Simulation summary

We ran hybrid DFT (HSE06) on Ag3 Cu3 P2 S8 [P1] and found that its calculated smallest valence-to-conduction band separation at the same k-point is 2.50 eV. In experiments on Ag1.5Cu1.5PS4 (alloy, Pmn21), the band gap is 2.37 eV (diffuse reflectance).

We ran hybrid DFT (HSE06) on Cl1 Ga1 Te1 [Pnnm] and found that its calculated smallest valence-to-conduction band separation at the same k-point is 3.16 eV.